First-principles data

Zn$_2$SbTe in P$\bar{6}$m2 was studied in WC, where its volume per atom equals 22 Å³/atom.

ordered HfAuIn$_{0.25}$Ga$_{0.75}$ in P$\bar{4}$3m was studied in r2SCAN+D3(BJ), where its volume per atom equals 20 Å³/atom.

Within r2SCAN+rVV10+SOC, Cd$_5$ZnS$_3$Se$_3$ in R3 is found to have a volume per atom of 26 Å³/atom.

Hf$_2$CoZnGe$_2$ in P3m1 was studied in DFT-HSE06, where its volume per atom equals 16 Å³/atom.

Within DFT-HSE06, BeO in Fm$\bar{3}$m is found to have a volume per atom of 6 Å³/atom. When BeO (P63mc) is measured, the volume is 6.90 Å³/atom (diffraction).

Ca$_4$Ni in Pm$\bar{3}$m was studied in DFT-PBEsol, where its volume per atom equals 33 Å³/atom.

NbTe$_3$Se$_8$ in C2/m was studied in HSE06+D3(BJ), where its volume per atom equals 25 Å³/atom.

MgTiCuIn in P4mm was studied in HSEsol, where its volume per atom equals 17 Å³/atom.

Within DFT (LDA), Rb$_3$NbSe$_4$ in I$\bar{4}$3m is found to have a volume per atom of 32 Å³/atom.

Ca$_3$SSe$_2$ in P$\bar{3}$m1 (at 0.5 GPa) was studied in DFT-PBEsol, where its volume per atom equals 24 Å³/atom.

Mn$_3$Co in Pm$\bar{3}$m was studied in DFT-PBEsol (remark: doubtful), where its volume per atom equals 10 Å³/atom.

Within MACE-MPA-0 (machine-learned potential), Sr$_2$PdZn in R3m is found to have a volume per atom of 34 Å³/atom.

Within TM, SrBe$_2$PAs in I4mm is found to have a volume per atom of 17 Å³/atom.

MgGeO$_3$ ilmenite was studied in r2SCAN+D3(BJ)-ATM, where its volume per atom equals 10 Å³/atom. Experiment gives it a volume of 9.67 Å³/atom (diffraction).

Within DFT-PBEsol, Cu$_2$SiO$_4$ in I$\bar{4}$2d (remark: doubtful) is found to have a volume per atom of 11 Å³/atom.

Within DFT-r2SCAN, CaSn$_5$Te$_6$ in C2/m is found to have a volume per atom of 33 Å³/atom.